Computed values

Calculations on C₂TiW in R3̄m, No. 166 with LAK (remark: doubtful: it includes the strain energy of another functional's geometry) yield an energy of formation of -0.4 eV per atom.
Calculations on a sheet of AgSbBr4 with AM05 yield a theoretical smallest direct gap of 1.322 eV.
Calculations on GaN with HSE03 yield a theoretical smallest direct gap of 3.011 eV. In the lab, GaN (P63mc) shows a band gap of 3.4 eV (bulk).
With SevenNet-l3i5 (machine-learned potential), we obtain for ordered Cd₀.₂₅Zn₀.₇₅S₀.₂₅Se₀.₇₅ in R3m, No. 160 a shear modulus (Hill average) of 18.99 GPa, a Young's modulus (Hill average) of 51.19 GPa, an elastic constant C11 of 86.31 GPa, an elastic constant C12 of 42.84 GPa, an elastic constant C13 of 38.76 GPa and an elastic constant C33 of 90.57 GPa.
Calculations on BiLaOTe₂ in P4/nmm, No. 129 with PBE+D3(BJ) yield a density of 7.186 g/cm³, a mean distance to the nearest neighbour of 2.730 Å, a lattice constant a of 4.266 Å, a lattice constant c of 15.72 Å and a mean distance from the Te site to its first shell of neighbours of 3.047 Å.
Calculations on In8N5P3 in P3m1 (-1.5% biaxial strain in the (0001) plane) with PBE yield an energy relative to the unstrained cell of 4.550 meV/atom and a mean in-plane stress, positive in tension of -2.421 GPa.
Calculations on ordered Ta₁.₅Nb₀.₅O₅ in Pm, No. 6 (+3.6% biaxial strain in the (001) plane, other dimensions held) with r2SCAN yield a theoretical smallest direct gap of 3.236 eV.
With PBEsol, we obtain for Co₂NiRuSi₈ in Cm, No. 8 (+1% uniaxial strain along [001]) a volume of 13 Å³ per atom.
Calculations on HfW3S4O4 in Cmmm with MACE-MPA-0 (machine-learned potential) (remark: doubtful: it relaxed to a cell whose proportions differ from the given one's by over 8%) yield a shear modulus (Hill average) of 41.39 GPa and a Young's modulus (Hill average) of 108.8 GPa.
Calculations on rock-salt SnSe in Fm-3m (-1% biaxial strain in the (001) plane) with r2SCAN yield a volume of 27 Å³ per atom. As measured, unstrained SnSe (Fm-3m) has a volume of 27.27 Å³/atom (diffraction).
With PBE, we obtain for Au3Cu3In2 in Amm2 (remark: doubtful: it includes the strain energy of another functional's geometry) an energy of formation of 0.0 eV per atom.
Calculations on AlCdInO₄ in R3m, No. 160 (+2% uniaxial strain along [0001]) with PBE+D3 (remark: doubtful: the differences between the cells may be largely numerical noise or rounding) yield a hole mass (harmonic mean over directions) of 2.791 m_e.